{"compound": "ZrTaNbVC4", "space_group": "R3m, #160", "system": "(0001) plane strained biaxially by +3%", "method": "DFT (PBEsol)", "density of states at the Fermi level [states/eV per atom]": 0.461, "energy relative to the unstrained cell [meV/atom]": 33.42, "mean in-plane stress, positive in tension [GPa]": 15.67}
{"compound": "VMn6SbO12", "space_group": "C2/m, #12", "method": "PBE+U", "lattice constant a [Å]": 10.44, "lattice constant b [Å]": 7.886, "lattice constant c [Å]": 7.298, "β of the conventional cell [°]": 133.5}
{"compound": "AgInTe2", "space_group": "R3m", "system": "+1.6% biaxial strain in the (11-20) plane", "method": "vdW-DF-cx", "volume [Å³ per atom]": 34.1, "measured": "unstrained AgInTe2 (I-42d): volume 33.02 Å³/atom (diffraction)"}
{"compound": "zinc blende SnSi", "system": "(111) plane strained biaxially by -3%", "method": "PET-MAD-S 1.6+D3(BJ) (machine-learned potential)", "volume [Å³ per atom]": 25.9}
{"compound": "AgCuPt", "space_group": "P3m1", "method": "PET-OMat-S (machine-learned potential)", "elastic constant C44 [GPa]": 38.16, "Poisson's ratio (Hill average)": 0.342, "longitudinal speed of sound in a polycrystal [km/s]": 4.057, "transverse speed of sound in a polycrystal [km/s]": 1.990, "elastic Debye temperature [K]": 269.5}
{"compound": "Eu2SeTe", "space_group": "P4/mmm", "method": "PET-OMat-S (machine-learned potential)", "volume [Å³ per atom]": 32.2}
{"compound": "AgCu2Al3", "space_group": "P4/mmm, #123", "system": "in the CoCu2Al3 lattice", "method": "DFT (PBE)", "density of states within about 0.2 eV of the Fermi level [states/eV per atom]": 0.278}
{"compound": "alpha-B", "space_group": "R-3m", "system": "-2.4% biaxial strain in the (10-10) plane", "method": "GW (G₀W₀@PBE)", "calculated smallest direct gap [eV]": 2.229, "measured": "B (amorphous): smallest direct gap 2.08 eV (298 K, onset of direct absorption, tentative assignment, 0.37 um film, optical absorption)"}
{"compound": "In2Ga5As7", "space_group": "P1, #1", "system": "(100) plane strained biaxially by -1.2%", "method": "DFT (r2SCAN)", "energy relative to the unstrained cell [meV/atom]": 3.153, "mean in-plane stress, positive in tension [GPa]": -1.698}
{"compound": "Fe2GeS2Se", "space_group": "Pc, #7", "system": "under uniaxial strain of -2.4% in the [001] direction, other dimensions fixed", "method": "PET-OMAD-S (machine-learned potential)", "energy relative to the unstrained cell [meV/atom]": 7.428, "uniaxial stress, positive in tension [GPa]": -7.227}
{"compound": "cubic barium zirconium oxide", "method": "DFT (PBE)", "hole mass (harmonic mean over directions) [m_e]": 1.230, "shear modulus (Hill average) [GPa]": 94.38, "Young's modulus (Hill average) [GPa]": 233.7, "elastic constant C11 [GPa]": 289.7, "elastic constant C12 [GPa]": 78.28, "measured": "shear modulus 103 GPa (cubic perovskite), Young's modulus 240.5 GPa (polycrystal, 96% dense, 298 K)"}
{"compound": "AgCuAl2", "space_group": "P-6m2, #187", "system": "(0001) plane strained biaxially by -1.5%", "method": "DFT (r2SCAN)", "remark": "doubtful", "energy relative to the unstrained cell [meV/atom]": 5.254}
{"compound": "BaPtIn", "space_group": "P-6m2, #187", "method": "PET-MAD-S 1.6 (machine-learned potential)", "volume [Å³ per atom]": 29.9}
{"compound": "8H-zinc monosulfide", "system": "(10-10) plane strained biaxially by -1%", "method": "RPBE+D3", "hole mass (harmonic mean over directions) [m_e]": 0.413, "measured": "unstrained ZnS (phase not stated): hole mass 0.58 m_e (300 K, zincblende and wurtzite not distinguished)"}
{"compound": "ThPtSn", "space_group": "F-43m, #216", "method": "SCAN", "remark": "doubtful", "hole mass (harmonic mean over directions) [m_e]": 0.708}
{"compound": "Hf2ZrTiO8", "space_group": "Pm, #6", "system": "+4.5% biaxial strain parallel to (010), zero out-of-plane strain", "method": "DFT (PBEsol)", "remark": "doubtful", "mean electron mass [electron masses]": 6.22}
{"compound": "Bi3TiAl2O9", "space_group": "P4/mmm, #123", "method": "DFT (PBEsol)", "density [g/cm³]": 8.658, "mean distance to the nearest neighbour [Å]": 2.040, "lattice constant a [Å]": 3.825, "lattice constant c [Å]": 11.44, "mean distance from the Bi site to its 12 nearest neighbours [Å]": 2.704}
{"compound": "ZnGe2Sn3O6", "space_group": "P4mm", "method": "DFT-LDA", "mean electron mass [electron masses]": 0.48}
{"compound": "Ti2VC2N", "space_group": "I4mm, #107", "method": "DFT (PBEsol)", "density of states within about 0.2 eV of the Fermi level [states/eV per atom]": 0.425}
{"compound": "Tl4PbTe3", "space_group": "I4/mcm", "system": "+0.75% biaxial strain in the (001) plane", "method": "DFT (PBEsol)", "volume [Å³ per atom]": 31.3, "measured": "unstrained Tl4PbTe3 (I4/mcm): volume 31.96 Å³/atom (diffraction)"}
{"compound": "Ge3Si3N8", "space_group": "Imm2", "system": "-1.5% biaxial strain in the (001) plane", "method": "DFT-LDA", "volume [Å³ per atom]": 8.7}
{"compound": "KYHf2O6", "space_group": "P4/mmm, #123", "method": "PBE0", "calculated smallest direct gap [eV]": 5.756}
{"compound": "In2PBi", "space_group": "R3m, #160", "system": "-1.6% [11-20] uniaxial strain", "method": "DFT (PBEsol)", "volume [Å³ per atom]": 31.1}
{"compound": "PtMoS4", "space_group": "P-3m1, #164", "system": "in the PtMoSe4 lattice", "method": "rev-vdW-DF2", "mean distance to the nearest neighbour [Å]": 2.449, "mean distance from the S site to its 3 nearest neighbours [Å]": 2.449}